compound & symmetry & functional & bulk modulus [GPa] & measured \\
\hline
scheelite-type YAsO$_{4}$ & - & PET-OMAD-S (machine-learned potential) & 150 & bulk modulus 149 GPa (powder, 295 K, synchrotron XRD in a diamond-anvil cell) \\
PtSe & P4$_{2}$/mmc & PBEsol & 120 & - \\
CaSrNb$_{2}$O$_{6}$ & P4/mmm & MACE-MPA-0 (machine-learned potential) & 182 & - \\
Ta$_{4}$CN$_{2}$ & I4/mmm & PET-MAD-S 1.6 (machine-learned potential) & 245 & - \\